First-principles data

formula  symmetry  theory  mean atomic volume [Å³/atom]  measured
La16Ga15AlO48  R-3  HSE06  12  -
LiZnCl3  Cmc21  r2SCAN  22  -
Ta3In  P4/mmm  r2SCAN  19  -
NaZn2GaSe4  I-42m  r²SCAN+rVV10  24  -
BaGaAlS4  Fddd  r²SCAN+rVV10  25  -
Ag4Ir3V(SO4)8  P-1  r²SCANh  13  -
Mg2Si  Fm-3m  HSE06  21  volume 21.22 Å³/atom (diffraction)
Sn7RuO16  C2  r²SCANh  12  -